Computed values

We ran HSE on La₃ZnCd in Cmcm and found that its average volume per atom is 31.2 Å3/atom.

When In₂Al₂P₃As in R3m (+1% uniaxial deformation along [0001]) is calculated with PET-OMat-S+D3(BJ) (machine-learned potential), the average volume per atom is 23.5 Å3/atom.

When KHg2InSe4 in I222 is calculated with HSE, the average volume per atom is 32.5 Å3/atom.

We ran PET-MAD-S 1.6+D3(BJ) (machine-learned potential) on Ca₄PAsI₂ in P2/m and found that its average volume per atom is 29.7 Å3/atom.

When InAl2PAs2 in Imm2 (at 2 GPa) is calculated with r²SCAN, the average volume per atom is 23.1 Å3/atom.

We ran r2SCAN+D3(BJ)-ATM on CaTlO₆I in P312 and found that its average volume per atom is 14.0 Å3/atom.

We ran r²SCAN on Cs2PtSTe in Imm2 and found that its average volume per atom is 34.0 Å3/atom.

We ran PET-OMAD-S (machine-learned potential) on BeCdZnS₃ in Cm and found that its average volume per atom is 19.2 Å3/atom.

We ran AM05 on Hf2In2N in R-3m and found that its average volume per atom is 18.2 Å3/atom.

When Au₂SiSe₃ in Cmc2₁ is calculated with HSE06+D3, the average volume per atom is 26.2 Å3/atom.

When TiAs in P63/mmc is calculated with HSE, the average volume per atom is 16.9 Å3/atom.

We ran GGA-PBEsol on Cd₂SnGeAs₄ in I-42m and found that its average volume per atom is 26.5 Å3/atom.

When La₂CoGaSb in P4/mmm is calculated with r2SCAN+rVV10, the average volume per atom is 25.2 Å3/atom.

When K2SBr6 in Fm-3m is calculated with HSE, the average volume per atom is 31.5 Å3/atom.

When K₂Na₂HgAs₂ in R-3m is calculated with r²SCAN, the average volume per atom is 33.4 Å3/atom.

We ran GGA-PBEsol on B₅N₄P in I-4 (+0.8% uniaxial deformation along [001]) and found that its average volume per atom is 7.0 Å3/atom.

When NbTiSi in I4/mmm is calculated with HSE, the average volume per atom is 15.6 Å3/atom.

When La2Rh3Au in R-3m is calculated with optB86b-vdW, the average volume per atom is 19.3 Å3/atom.

We ran MS0 on Ga2BP3 in Cmc21 (+1.5% uniaxial strain along [010]) and found that its average volume per atom is 17.1 Å3/atom.

When Zn₃Se₂Te in Imm2 (+3% (001) biaxial strain) is calculated with Stillinger-Weber (force field), the average volume per atom is 25.4 Å3/atom.

When SbRuO₃ in R3c is calculated with GGA-PBEsol, the average volume per atom is 11.3 Å3/atom.

In the lab, Cs2LiScCl6 (R-3m) shows a volume of 27.66 Å³/atom (diffraction). When Cs₂LiScCl₆ in Fm-3m is calculated with PET-OMAD-S (machine-learned potential), the average volume per atom is 26.1 Å3/atom.

We ran EAM (force field) on Pt₃Au₂ in P-3m1 and found that its average volume per atom is 15.9 Å3/atom.

When WCu₄ in I4/m is calculated with MACE-MPA-0 (machine-learned potential) (remark: doubtful: it relaxed to a cell whose proportions differ from the given one's by over 8%), the average volume per atom is 12.7 Å3/atom.